DFT results

compound  space group  case  method  remark  result  experimental value
Co  P6/mmm, no. 191  (0001)-oriented surface, 3.2 Å thick  HISS  doubtful: the cells may be in different spin or electronic states, so their differences needn't come from the stated change  work function 4.05 eV  Co (P63/mmc): work function 5.2 eV (single crystal, (0001) face, angle-resolved photoemission)
Hf2ZrTiS8  P3m1  neutral S vacancy (site 5 of 8), 36-atom cell  r2SCAN+D3(BJ)  -  mean outward shift of the defect site's first shell of neighbours 0.297 Å; largest shift of a host atom 0.320 Å  -
titanium aluminum nitride (Ti₄AlN₃)  P6₃/mmc, no. 194  Au_Al defect, 25% Au doping  r²SCAN  doubtful: the moment doesn't fit the electron count, so bands are partly filled on this k-mesh  net spin moment of the cell 0.775 μB; largest spin moment on one atom 0.095 μB  -
In4NP2As  Cm  -  HSE  doubtful: it includes the strain energy of another functional's geometry  energy of formation -0.12 eV/atom  -
Li2PtAl  F-43m  (110) surface, 10.6 Å film  r²SCAN  -  density of states within about 0.2 eV of the Fermi level 0.329 states/eV per atom  -
4H hexagonal Ag  -  Ni_Ag defect (site 1 of 2), substitution level 1/36  r2SCAN+rVV10+SOC  -  density of states within about 0.4 eV of the Fermi level 0.295 states/eV per atom  -
α-GaCuO₂  -  Re_Ga defect, 7.69% Re doping  DD-PBE0  doubtful: the moment doesn't fit the electron count, so bands are partly filled on this k-mesh  computed widest gap near the Fermi level 1.630 eV; computed gap between filled and empty levels 0.000 eV; net spin moment of the cell 2.25 μB; largest spin moment on one atom 1.387 μB  undoped GaCuO2 (R-3m): band gap 2.55 eV (powder, optical absorption)
barium zinc chromium oxide (BaZnCr₂O₈)  R-3, no. 148  neutral V_Ba defect, 48-atom simulation cell  GGA-PBEsol  -  net spin moment of the cell 2 μB; largest spin moment on one atom 0.109 μB  -
Al₂GaNiPd₂Hf₃  -  (010) slab, approximately 12 Å in thickness, {10-10}-oriented in the parent hexagonal frame, platinum in place of the outermost palladium  GGA-PBEsol  -  mean distance to the nearest neighbour 2.587 Å; height between the outermost atoms 10.56 Å; distance from a replaced site to the nearest atom of the rest of the film 2.640 Å  -
Sc2S2BrI  Pmm2  Cl substituting for Br, 1 in 4  r2SCAN+D3(BJ)  -  lattice constant a 3.815 Å; lattice constant b 5.077 Å; lattice constant c 8.409 Å; mean distance from the doped site to its 2 nearest neighbours 2.521 Å; change in volume per atom -1.014 %  -
lithium barium magnesium silicide (Li₂BaMg₂Si₂)  R-3m, no. 166  Ga_Li defect, substitution level 1/14  r2SCAN+SOC  -  density of states within about 0.4 eV of the Fermi level 0.117 states/eV per atom  -
SiSSe  P2₁/c, no. 14  -  GLLB-SC  -  computed band gap 4.89 eV  -
ScLuS3  Pnma  -  r²SCAN  -  volume 21.4 Å³/atom  -
ordered Ta₀.₃₇₅Nb₀.₆₂₅  Im-3m, no. 229  -  HSE  -  bulk modulus 191 GPa  -
D019 InTi₃  P6₃/mmc, no. 194  -  HISS  doubtful: the average over energy may be far from the value at the Fermi level itself, and can even change the other way  density of states within about 0.4 eV of the Fermi level 0.674 states/eV per atom  -
strontium tin telluride (SrSn₅Te₆)  C2/m, no. 12  (010)-oriented surface, 13.5 Å thick  HISS  -  electron affinity 4.21 eV  -
SrY3In4  P4/mmm  -  TM  -  density of states within about 0.4 eV of the Fermi level 0.595 states/eV per atom  -
TiVC  R3m  (11-20) surface, 4.5 Å film  PBEsol+DMFT  -  largest lasting moment of a d shell in the paramagnet 0.233 μB; largest instantaneous moment of a d shell 1.807 μB; mass enhancement of the quasiparticles 1.228  -
HfPd₉Zn₂ intermetallic  P4/mmm, no. 123  In_Zn defect, substitution level 1/4  r2SCAN+rVV10  -  substitution energy -0.68 eV  -
Ti3Ru2Rh  P4/mmm  -  GGA-PBEsol  -  volume 14.2 Å³/atom  -
Pt₂CuAl intermetallic  Pmmm, no. 47  neutral V_Cu defect, 32-atom supercell, elemental reference states  r2SCAN+SOC  doubtful: it includes the strain energy of another functional's geometry  defect formation energy 0.95 eV  -
Pt₅Al intermetallic  Cmmm, no. 65  -  HSE  -  density of states within about 0.2 eV of the Fermi level 0.582 states/eV per atom  -
Al₄CdP₄Se  R3m, no. 160  neutral V_Al defect (site 4 of 4), 40-atom supercell, elemental reference states  HSE  doubtful: it includes the strain energy of another functional's geometry  defect formation energy 5.72 eV  -
ZrNbV2Ge2  P4mm  Cr substituting for Nb, 1 in 4  mBEEF  doubtful: it includes the strain energy of another functional's geometry  substitution energy 1.56 eV  -
magnesium titanium oxide (MgTiO₃)  P-1, no. 2  (100)-oriented surface, 10.0 Å thick  HISS  -  computed smallest direct gap 6.012 eV  bulk MgTiO3 (geikielite, R-3): band gap 3.7 eV
V₄W₅ intermetallic  C2/m, no. 12  (010)-oriented surface, 6.5 Å thick  HSE  doubtful: it includes the strain energy of another functional's geometry  surface energy 3.51 J/m2  -
iridium germanide (IrGe₄)  Ccce, no. 68  (001)-oriented surface, 8.5 Å thick  HSEsol  -  density of states within about 0.2 eV of the Fermi level 0.386 states/eV per atom  -
MnTl₂Br₂Cl₄  I4/mmm, no. 139  -  HSE  -  largest spin moment on one atom 3.279 μB  -
GaCr₂C MAX phase  P6₃/mmc, no. 194  -  rMS-RPBEl  -  density of states within about 0.4 eV of the Fermi level 0.810 states/eV per atom  -
niobium tungsten molybdenum carbide (Nb₂W₃MoC₆)  Pmm2, no. 25  neutral V_Mo defect, 48-atom supercell, elemental reference states  PET-OMat-S (machine-learned potential)  -  defect formation energy 6.16 eV  -
ZrI₂Cl  Amm2, no. 38  -  HSE06+D3(BJ)  -  computed gap between filled and empty levels 0.901 eV  -
Mg2SiO4  Cmc21  Cu substituting for Mg (4-fold site), 1 in 20  HSE  -  lattice constant a 2.756 Å; lattice constant b 9.383 Å; lattice constant c 9.382 Å; mean distance from the doped site to its 4 nearest neighbours 1.971 Å; change in volume per atom 0.268 %  -